Simulation summary

sphalerite (zinc sulfide) | DFT-PBE | calculated band-gap energy: 2.22 eV; vs experiment: band gap 3.6 eV (β, 0 K)
orthorhombic Br4 Tl1 Y1 (Cmmm, orthorhombic), uniaxial strain ε = +1.5% along [001] | HSE06@PBE | calculated band-gap energy: 4.01 eV
Zr3Nb2N5 (R-3m) | DFT-PBEsol | calculated band-gap energy: 0.00 eV
PtNiSi2 (Pmc21), -2.25% biaxial strain in the (001) plane | DFT-PBEsol | calculated band-gap energy: 0.00 eV
MgScAlO4 (R3m) | PBEsol0 | calculated band-gap energy: 6.69 eV
monoclinic ordered Si2.5Ge0.5N4 (Cc, monoclinic), ε_biax = +2% in the (001) plane | GLLB-SC | calculated band-gap energy: 5.98 eV
Mg2Cd2ZnHgTe6 (C2), +1% biaxial strain in the (100) plane | DFT-r2SCAN | calculated band-gap energy: 1.30 eV
rhombohedral C1 Ge1 Pb1 Si1 (R3m, rhombohedral), under an applied pressure of 8 GPa | revPBE | calculated band-gap energy: 0.00 eV
orthorhombic Ca1 O6 Sr1 Ti2 (Cmmm, orthorhombic), lattice parameters set to SrCaZr2O6 values | r2SCAN+D3(BJ)-ATM | calculated band-gap energy: 1.96 eV
tetragonal ordered Sc0.6Al0.4N (I4/mmm, tetragonal), +3.38% shear deformation between [110] and [001] | DFT-PBE | calculated band-gap energy: 0.23 eV
trigonal As1 Na1 Se1 Te1 (P3m1, trigonal), lattice parameters set to NaSbSeTe values | mBJ | calculated band-gap energy: 0.64 eV
anatase-type tin dioxide, lattice parameters set to ZrO2 values | PBE0 | calculated band-gap energy: 3.86 eV; vs experiment: unstrained SnO2 (rutile, P42/mnm): band gap 3.7 eV
trigonal Hg1 Mg3 S2 Se2 (P3m1, trigonal), ε_biax = -3% in the (11-20) plane | HSE06@PBE | calculated band-gap energy: 2.04 eV
NaCl-type thallium bromide | HSE06@PBE | calculated band-gap energy: 2.95 eV; vs experiment: TlBr (Pm-3m): band gap 2.8 eV
monoclinic As4 B1 Ga1 Y2 (Pm, monoclinic) | optB88-vdW | calculated band-gap energy: 0.00 eV
trigonal C4 Nb1 Si2 Ti1 (P3m1, trigonal), ε_biax = -2.4% in the (0001) plane | DFT-PBE | calculated band-gap energy: 0.00 eV
TaGaP (P-62m), +1.5% uniaxial strain along [0001], other dimensions held | DFT-PBE | calculated band-gap energy: 0.00 eV
rhombohedral As3 Mg2 Sn2 (R3m, rhombohedral) | DFT-r2SCAN | calculated band-gap energy: 0.00 eV
rhombohedral Bi1 Fe1 La1 O6 Sc1 (R3, rhombohedral), uniaxial strain ε = +1.5% along [0001] | DFT-PBEsol (remark: not the ground state) | calculated band-gap energy: 0.82 eV
tetragonal Cu1 Eu1 O4 Sr1 (I4mm, tetragonal) | HSEsol | calculated band-gap energy: 0.00 eV
rhombohedral ordered PbS0.5Se0.5 (R-3m, rhombohedral) | WC (remark: doubtful: the gap is so narrow that the bands may be crossed or inverted) | calculated band-gap energy: 0.07 eV; vs experiment: PbS0.5Se0.5 (alloy, Fm-3m): band gap 0.33 eV (300 K)
alpha-cristobalite SiO2 (P41212) | vdW-DF-C09 | calculated band-gap energy: 5.46 eV; vs experiment: SiO2 (phase not stated): band gap 8.8 eV (approximate value)
tetragonal ordered Mg0.5Zn0.5Cl2 (P-4m2, tetragonal), uniaxial strain ε = -1% along [110] | DFT (LDA) | calculated band-gap energy: 3.86 eV
trigonal Al1 Cu2 In1 O4 (P-3m1, trigonal), ε_biax = +1% in the (10-10) plane | HSEsol (remark: doubtful: the step to a band edge, which was taken from another method's bands, may not hold here) | calculated band-gap energy: 1.97 eV
wurtzite Si0.5Ge0.5 | GW (G0W0@PBE) | calculated band-gap energy: 0.92 eV; vs experiment: Si0.5Ge0.5 (alloy, amorphous): optical gap 1.43 eV (film, hydrogenated a-Si,Ge:H, about 50 at.% Ge, magnetron sputtered, Tauc plot)
Sc5C3N (P63mc) | DFT-PBEsol | calculated band-gap energy: 0.00 eV
tetragonal Cu1 Na1 Te1 (P4/nmm, tetragonal) | DFT-PBEsol | calculated band-gap energy: 0.52 eV
orthorhombic ordered Ge0.5Si0.5O2 (Cmmm, orthorhombic) | GW (G0W0@PBE) | calculated band-gap energy: 5.05 eV
orthorhombic Nb1 O6 Sn2 Zr1 (Pmm2, orthorhombic) | r2SCAN+rVV10 | calculated band-gap energy: 0.00 eV
cubic Ba2 O6 Pa1 Y1 (Fm-3m, cubic), under an applied pressure of 5 GPa | DFT-HSE06 | calculated band-gap energy: 5.54 eV
VWO5 (Pmn21) | DFT-HSE06 | calculated band-gap energy: 1.43 eV
triclinic K1 Mo1 S2 (P-1, triclinic) | DFT-PBE | calculated band-gap energy: 0.90 eV